Computed values

Crystal	Symmetry	Theory	Result	measured
trisodium vanadate	P$\bar{4}$2$_{1}$c	r2SCAN meta-GGA	ε$_{∞}$ 2.72; minimum optical vibrational frequency 35 cm^-1; highest Γ-point phonon frequency including LO–TO splitting 922 cm^-1; 1/ε$_{∞}$ − 1/ε_0 0.236	-
CsCu$_{3}$S$_{3}$	P$\bar{6}$2m	DFT (PBE)	density ρ 3.02 g/cm³; energy above the convex hull of competing phases 58 meV atom⁻¹; E$_{coh}$ 3.35 eV atom⁻¹; density of states at the Fermi energy 0.70 per eV per atom	-
LiCa$_{2}$CuP$_{2}$	Pnma	HSE06 hybrid DFT	calculated band-gap energy 1.3 eV	-
Cu$_{3}$Se$_{8}$	R$\bar{3}$	r2SCAN meta-GGA	calculated band-gap energy 0.0 eV	-
TlIrCl$_{6}$	R$\bar{3}$m	rev-vdW-DF2	density ρ 4.25 g/cm³; energy above the convex hull of competing phases 41 meV atom⁻¹	-
PdBrF	P2$_{1}$	rev-vdW-DF2	V/N 20 Å3/atom	-
Th$_{2}$NbN$_{3}$	Immm	r2SCAN+rVV10	energy above the convex hull of competing phases 91 meV atom⁻¹; density of states at the Fermi energy 0.38 per eV per atom	-
IrO2	P42/mnm	DFT (PBEsol)	V/N 11 Å3/atom	volume 10.68 Å³/atom (diffraction)